Calculated properties

* ScBaGeH (space group P3m1, no. 156), at the lattice parameters of BaAlGeH: revPBE theoretical lowest direct bandgap 1.201 eV
* MoW3O12 (space group Cm, no. 8), +1.2% uniaxial deformation along [100]: HSE06@PBE theoretical electronic band gap 2.93 eV
* AuCrK2F8 (space group Immm, no. 71): PBE+U heat of formation -2.44 eV/atom
* HfZrCoP (space group Pm): LDA heat of formation -1.05 eV/atom
* LaH2F (space group P6/mmm, no. 191), +0.8% uniaxial deformation along [11-20]: WC energy relative to the unstrained structure 0.267 meV per atom, uniaxial tensile stress (negative in compression) 0.796 GPa
* Rh6RuEu4Si6 (space group Im-3m, no. 229): PBE+U volume per atom 17.8 Å^3/atom
* thortveitite-type In2Ge2O7 (space group C2/m, no. 12), +1.5% isotropic strain within the (001) plane: HSE06@PBE theoretical electronic band gap 3.63 eV [measured: unstrained In2Ge2O7 (C2/m): band gap 4.43 eV]
* SnWTe4 (space group P3m1, no. 156): LAK (remark: doubtful: it includes the strain energy of another functional's geometry) heat of formation 0.28 eV/atom
* rutile TiO2 (space group P42/mnm, no. 136), +1.5% isotropic strain within the (001) plane: PBE volume per atom 10.9 Å^3/atom [measured: unstrained TiO2 (P42/mnm): volume 10.38 Å³/atom (diffraction)]
* NiCoBr4, 2D slab, isotropic in-plane strain of +2.25%: HSE06 maximum spin magnetic moment on a single atom 2.639 μB
* spinel MgRh2O4 (space group Fd-3m): MACE-MPA-0 (machine-learned potential) isotropic shear modulus μ (Hill approximation) 35.34 GPa, E_VRH 98.52 GPa, single-crystal elastic constant C11 185.0 GPa, single-crystal elastic constant C12 139.9 GPa, single-crystal elastic constant C44 47.77 GPa
* rock-salt ZrN, +3% isotropic strain within the (001) plane: LDA volume per atom 12.1 Å^3/atom [measured: unstrained ZrN (Fm-3m): volume 11.99 Å³/atom (diffraction)]